Calculated properties

With PBE with spin-orbit coupling in second variation, we obtain for trigonal CoMnSb2 (P-3m1, #164) a MAE per unit volume K (PBE) of -1.51 MJ/m³, a magnetocrystalline anisotropy energy per magnetic atom (PBE) of -0.358 meV and a GGA-PBE orbital moment μL of the atom with the largest local moment of 0.044 μB.

With r2SCAN+U+rVV10, we obtain for monoclinic MoWCsCl7 (P21, #4) a cell volume per atom of 26.2 Å^3/atom.

Calculations on PtBe2 (I4/mmm) with DFT (PBE) yield a formation energy per atom of -0.51 eV atom⁻¹.

Calculations on cubic Os2KO6 (Fd-3m, #227) with r2SCAN meta-GGA yield a theoretical density of 6.67 g/cm3, a signed distance to the hull of all other phases (positive above) of 20 meV/atom, a cohesive energy of the solid of 5.11 eV atom⁻¹ and a density of states at the Fermi level of 0.25 per eV per atom.

When Cs2NaLuBr6 (Fm-3m) is measured, the density is 4.3 g/cm³ (Ce-doped). Calculations on elpasolite Cs2NaLuBr6 (Fm-3m) with r2SCAN meta-GGA yield a theoretical density of 4.40 g/cm3, a signed distance to the hull of all other phases (positive above) of -14 meV/atom and a cohesive energy of the solid of 3.56 eV atom⁻¹.

With r2SCAN+rVV10, we obtain for BaAuF (P4/nmm) a theoretical density of 8.22 g/cm3, a signed distance to the hull of all other phases (positive above) of 112 meV/atom and a cohesive energy of the solid of 4.69 eV atom⁻¹.

With r2SCAN+rVV10, we obtain for triclinic VO5P (P-1, #2) a shear modulus μ of 46.2 GPa and a Young's modulus E of 110 GPa.

With DFT (PBE), we obtain for MnSn2O6 (P42/mnm) a net magnetic moment μ of 0.33 Bohr magnetons per atom.

With r2SCAN meta-GGA, we obtain for tetragonal FeBa2P2F (P-4m2, #115) a largest local moment of 3.03 μB, a magnetization of 0.00 T, a magnitude of the spin polarization at the Fermi level of 0.0 % and a ferromagnetic stabilization energy relative to the lowest competing magnetic order of -311 meV per magnetic atom.

Calculations on CsTc3Te3 (Immm) with r2SCAN+rVV10 yield a formation energy per atom of -0.16 eV atom⁻¹.

In experiments on BaSO4 (barite, Pnma), the density is 4.45 g/cm³ (298 K). Calculations on BaSO4 (P21/c) with HSE06 hybrid DFT yield a calculated minimum direct band gap of 7.85 eV, a theoretical density of 4.19 g/cm3 and a signed distance to the hull of all other phases (positive above) of 12 meV/atom.

With r2SCAN+U+V, we obtain for tetragonal Fe2CoO2F4 (P42/mnm, #136) (element: Co) an average U value from linear response theory with r²SCAN of 7.22 eV and a mean extended Hubbard parameter V for metal–ligand pairs (r2SCAN, linear response) of 1.03 eV.

With r2SCAN meta-GGA, we obtain for Nb2CBi (P-3m1) a theoretical density of 9.26 g/cm3, a cohesive energy of the solid of 6.07 eV atom⁻¹ and a density of states at the Fermi level of 0.445 per eV per atom.

With r2SCAN+rVV10, we obtain for ilmenite VCoO3 (R-3, #148) a largest local moment of 2.43 μB and a magnetization of 0.00 T.

Calculations on tetragonal MoLi2O4 (I-42d, #122) with DD-r2SCANH with spin-orbit coupling yield a calculated energy band gap of 7.59 eV.

With HSE06 hybrid DFT, we obtain for monoclinic NdKSiS4 (P21, #4) (remark: 4f levels left out) a calculated energy band gap of 3.65 eV.

With r2SCAN meta-GGA, we obtain for orthorhombic Ni5LaSb3 (Cmcm, #63) a cell volume per atom of 17.6 Å^3/atom.

With r2SCAN+D4, we obtain for CdWCl6 (P-6m2) a cell volume per atom of 34.5 Å^3/atom.

Calculations on triclinic BiAsP2Se6 (P1, #1) with HSE06 hybrid DFT yield a calculated minimum direct band gap of 1.17 eV.

With DD-r2SCANH with spin-orbit coupling, we obtain for RbCa2BrF4 (P4mm) a calculated energy band gap of 8.28 eV.

Calculations on monoclinic FeAgCsF6 (C2/c, #15) with r2SCAN+U yield a calculated minimum direct band gap of 1.10 eV.

With r2SCAN meta-GGA, we obtain for monoclinic Mn4Se5 (C2/m, #12) a net magnetic moment μ of 2.00 Bohr magnetons per atom.

In experiments on In2Li3 (R-3m), the formation enthalpy is -130.5 kJ/mol (298 K, solution calorimetry in liquid tin). Calculations on rhombohedral In2Li3 (R-3m, #166) with the RPA on formation and cohesion (on PBEsol's orbitals) (remark: from fcc In) yield a compound formation energy from RPA total energies of -0.32 eV atom⁻¹.

With r2SCAN+U, we obtain for monoclinic VFeNa2O4 (P2/m, #10) (remark: the magnetic order is undecided) a largest local moment of 3.98 μB, a magnetization of 0.00 T and a ferromagnetic stabilization energy relative to the lowest competing magnetic order of -56 meV per magnetic atom.

Calculations on tetragonal Ga4Be5B6S20 (I-4, #82) with HSEsol yield a formation energy per atom of -0.78 eV atom⁻¹.

With r2SCAN meta-GGA, we obtain for hexagonal PtRbTe (P63/mmc, #194) a shear modulus μ of 16 GPa and a Young's modulus E of 43 GPa.

With r2SCAN meta-GGA, we obtain for MgPd2Ag (I4/mmm) a calculated energy band gap of 0.00 eV.

Calculations on cubic ZnRhSm2 (Fm-3m, #225) with DFT (PBE) yield a cell volume per atom of 22.7 Å^3/atom.

With r2SCAN+rVV10, we obtain for rhombohedral InCsO2 (R-3m, #166) a cell volume per atom of 16.7 Å^3/atom.

Calculations on PbGeO3 (R-3) with r2SCAN meta-GGA yield a formation energy per atom of -1.65 eV atom⁻¹.

With r2SCAN meta-GGA, we obtain for cubic ZnMn3C (Pm-3m, #221) a bulk modulus B of 120 GPa.

With DFT (PBE), we obtain for hexagonal NiCo4Y (P6/mmm, #191) a formation energy per atom of -0.15 eV atom⁻¹.